Computed values

DFT (PBEsol) predicts that the (11-20) face of VSiC2 (P3m1, No. 156) (slab thickness = 4.7 Å) has an average nearest-neighbor distance ⟨dNN⟩ of 1.847 Å, an extent of the slab's atomic coordinates along the surface normal of 3.333 Å and a shortest nearest-neighbor distance of 1.799 Å.

HSE06+D3(BJ) predicts that a two-dimensional structure of BiSbTe3 (R3m, No. 160) (1L) (remark: doubtful) has a CBM depth below vacuum of 4.21 eV.

hybrid DFT (HSE06) predicts that the (110) surface of zinc-blende InSb (F-43m) (11.6 Å film) has an ionization potential (IP) of 4.88 eV. Experimentally, it has an ionisation energy of 4.77 eV (single crystal, (110) face, 300 K, p-type, 5e14 cm-3, photoelectric emission).

DFT-LDA gives Sc2GaPO7 (Cm) (remark: doubtful: the cell and its end members may not have kept one structure) an alloy formation enthalpy from the R3m parent compounds Ga3PO7 and Sc3PO7 of -23.98 meV per atom.

MACE-MPA-0 (machine-learned potential) gives CaMgF4 (P4/mmm, No. 123) an atomic volume of 12.2 A^3/atom.

DFT (PBE) predicts that the (10-10) face of TaCu (R-3m, No. 166) (slab thickness = 4.8 Å) has a calculated Eg of 0.00 eV.

DFT (PBE) predicts that the (0001) face of SiSn (P-6m2, No. 187) (21.1 Å thick hydrogen-passivated film) has a film thickness t between the outermost non-hydrogen atom centers of 18.21 Å and a shortest distance between non-H atoms of 2.383 Å.

PET-OMAD-S (machine-learned potential) gives TaWMo2 (Fm-3m, No. 225) a B0 of 253 GPa.

hybrid DFT (HSE06) predicts that the (10-10) surface of wurtzite CdSe (P63mc) (3.8 Å film) has a CBM depth below vacuum of 3.53 eV. When CdSe (P63mc) is measured, the electron affinity is 4.87 eV (photoemission ionisation energy minus band gap).

DFT (r2SCAN) predicts that the (110) face of NbO (Pm-3m, No. 221) (slab thickness = 4.0 Å) has a WF of 3.07 eV.

HSE06@PBE predicts that Ga2AlP2As (P3m1, No. 156) has a calculated largest gap near EF of 2.137 eV and a calculated gap between the highest occupied and lowest unoccupied levels of 2.137 eV.

DFT (PBE) predicts that the (110) face of Fe2CoAu (Pmmm, No. 47) (slab thickness = 6.5 Å) has a specific surface energy of 1.56 J/m^2.

SCAN predicts that neutral Mo_Nb in TaNb2MoAl12 (Pmmm, No. 47) (32-atom simulation cell, with respect to the elemental phases) (remark: doubtful: it includes the strain energy of another functional's geometry) has an E_form of 0.80 eV.

DFT (PBEsol) predicts that the (010) surface of TiWAl4 (Amm2) (7.6 Å film) has a density of states within about 0.2 eV of the Fermi energy of 0.726 states/eV per atom.

DFT (PBEsol) predicts that the (11-20) face of GaAlO3 (R3m, No. 160) (slab thickness = 7.7 Å) has a specific surface energy of 1.56 J/m^2.

DFT (PBEsol) gives a Zn-on-B substitution (next to 3 As and 1 Sb) in As1 B2 Ga1 Sb2 (P3m1, trigonal) (1 out of 8) a density of states within about 0.4 eV of the Fermi energy of 0.094 states/eV per atom.

DFT (r2SCAN) gives neutral V_S (site 3 of 5) in Cd3Be3S5Se (P3m1, No. 156) (36-atom simulation cell, with respect to the elemental phases) an E_form of 4.82 eV.

PET-OMAD-S (machine-learned potential) predicts that the (10-10) face of KTlCl2 (P-3m1, No. 164) (slab thickness = 11.2 Å) has a specific surface energy of 0.15 J/m^2.

DFT-LDA predicts that CdHgIn2Al2O8 (Pm, No. 6) has a calculated Eg of 0.37 eV.

RPBE predicts that the (110) face of RuNiSi2 (P4/mmm, No. 123) (slab thickness = 8.2 Å) has a density of states within about 0.2 eV of the Fermi energy of 0.554 states/eV per atom.

DFT (PBEsol) gives the (100) face of WRuN (P4/nmm, No. 129) (slab thickness = 4.2 Å) a specific surface energy of 2.45 J/m^2.

DFT (PBEsol) gives a neutral In vacancy in AgInSTe (R3m) (28-atom cell) an average outward relaxation of the first-neighbor shell around the defect of 0.050 Å and a largest displacement of a host atom of 0.321 Å.

DFT (r2SCAN) predicts that a neutral O vacancy in rhombohedral BiFeO3 (R3c) (40-atom cell) has an average outward relaxation of the first-neighbor shell around the defect of -0.025 Å and a largest displacement of a host atom of 0.322 Å.

DFT (PBEsol) gives the (110) face of CsCl-type FeRh (slab thickness = 10.6 Å) (remark: doubtful: it includes the strain energy of another functional's geometry) a specific surface energy of 2.21 J/m^2.